crystal & symmetry & experiment & functional & result \\
\hline
Na2SiO3 & Cmc21 & formation enthalpy = -1561.4 kJ/mol, or -2.6972 eV/atom (single crystal, 298.15 K, solution calorimetry) & r2SCAN+rVV10 & ΔHf -2.58 eV atom⁻¹ \\
α-La2S3 & - & volume = 25.78 Å³/atom (diffraction) & LAK & V/N 26.2 Å³/atom \\
C1b MnPtSn & - & - & r2SCAN+rVV10 & cohesive energy (Ec) 4.89 eV atom⁻¹ \\
L12 Cu3Au & Pm-3m & volume = 13.08 Å³/atom (diffraction) & r2SCAN+rVV10 & V/N 12.8 Å³/atom \\